layered CoLiO2, substitutional fluorine on the oxygen site, substituted fraction x = 1/14
functional: DFT-PBE
a-axis length: 2.854 Å
lattice parameter c: 14.15 Å
average distance from the dopant site to its 6 nearest neighbors: 2.097 Å
per-atom volume change ΔV/V_0: 1.413 %

white tin (Sn), aluminum on a lattice site, x_Al = 3.12%
functional: DFT-PBE
a-axis length: 5.913 Å
lattice parameter c: 3.213 Å
average distance from the dopant site to its 6 nearest neighbors: 2.971 Å
per-atom volume change ΔV/V_0: -1.058 %

wurtzite CdTe (P63mc), (10-10) surface, 7.9 Å film
functional: HSE03
CBM depth below vacuum: 3.61 eV
expt.: CdTe (zinc blende, F-43m): electron affinity = 4.28 eV (300 K)

CoMoSi(110) surface (F-43m, cubic), 9.8 Å thin film
functional: PET-OMat-S (machine-learned potential)
γ_surf: 1.87 J/m2

tetragonal scheelite VBiO4
functional: BLYP
calculated minimum direct band gap: 2.192 eV

Sn4Cu3Au (P2/m, monoclinic), substitutional bismuth on the tin site (next to 2 Au and 4 Cu), substituted fraction x = 1/16
functional: DFT-PBE
average DOS within approximately ±0.4 eV of the Fermi level: 0.367 states/eV per atom

3R-MoSe2, sheet, 4-layer
functional: PBE+D3(BJ)
calculated band-gap energy: 0.82 eV
expt.: MoSe2 (R3m): optical gap = 1.54 eV (nanostructure, 1 layer, photoluminescence)

CoCu2 (I4/mmm), (100) surface, 4.9 Å film
functional: DFT-r2SCAN
average DOS within approximately ±0.2 eV of the Fermi level: 0.683 states/eV per atom
degree of spin polarisation around E_F: -54.17 %
maximum local spin moment: 1.970 μ_B

MoW3S8 (P-6m2, hexagonal), neutral molybdenum vacancy defect, 48-atom supercell
functional: PBE+D3(BJ)
mean radial displacement of the defect's first coordination shell (positive outward): -0.015 Å
maximum atomic displacement in the host lattice: 0.028 Å

Ca2SnGe (Amm2), In substituting for Sn, 12.5% In
functional: DFT-PBEsol
average DOS within approximately ±0.4 eV of the Fermi level: 0.438 states/eV per atom

ZnCd3MgTe5 (Cm, monoclinic), neutral tellurium interstitial, 30-atom supercell
functional: DFT-PBEsol
maximum atomic displacement in the host lattice: 1.418 Å

Fe2Co5 (C2/m), (100) surface, 7.9 Å film
functional: DFT (LDA)
net magnetization: 1.98 μB per atom

Mo3WS6Se2 (Pm, monoclinic)
functional: DFT-r2SCAN
remark: doubtful: it includes the strain energy of another functional's geometry
formation energy per atom: -0.89 eV/atom

Ru3RhCo2Al6 (P2/m)
functional: MACE-MPA-0 (machine-learned potential)
shear modulus (VRH average): 119.1 GPa
E_VRH: 295.0 GPa
Poisson's ratio from the Hill-averaged bulk and shear moduli: 0.239
v_L (polycrystal): 6.893 km s⁻¹
aggregate shear-wave velocity V_S: 4.038 km s⁻¹
Debye temperature from elastic constants: 566.9 K

HfTiO4 (I-4m2), (100) surface, 5.8 Å film
functional: DFT-PBEsol
IP: 6.64 eV

ScAlN2 (P4/mmm), (110) surface, 4.3 Å film
functional: DFT-PBEsol
remark: doubtful: it includes the strain energy of another functional's geometry
γ_surf: 1.26 J/m2

rutile (TiO2), (100) surface plane, 4.6 Å thin film
functional: DFT-r2SCAN
IP: 8.40 eV
expt.: TiO2 (P42/mnm): ionisation energy = 8.2 eV ((110) face)

Li2IrOsO6 (R-3), neutral Ir vacancy, 40-atom cell
functional: DFT-PBE
average DOS within approximately ±0.4 eV of the Fermi level: 0.451 states/eV per atom

Sn2GeSeTe2(11-20) surface (P3m1, trigonal), 8.5 Å thin film
functional: HSE06@PBE
calculated band-gap energy: 1.13 eV

Ge7Si (Pmn21), neutral Ge vacancy (site 6 of 7), 32-atom cell, Ge-rich
functional: DFT-r2SCAN
remark: doubtful: it includes the strain energy of another functional's geometry
energy of formation: 2.64 eV

NaLi3TiSe4 (P-43m)
functional: DFT-PBE
ε(0): 6.9

NiPtMo(100) surface (Imm2, orthorhombic), 6.7 Å thin film
functional: DFT-PBEsol
average nearest-neighbor distance ⟨d_NN⟩: 2.530 Å
film thickness t from the outermost nuclear positions: 5.246 Å
minimum interatomic distance: 2.482 Å

MnSe (P63/mmc), (10-10) surface, 13.1 Å film
functional: MACE-MPA-0 (machine-learned potential)
remark: not the ground state
γ_surf: 0.41 J/m2

beta-Sn3N4(0001) surface, 6.9 Å thin film
functional: DFT-PBE
remark: doubtful: it includes the strain energy of another functional's geometry
γ_surf: 1.25 J/m2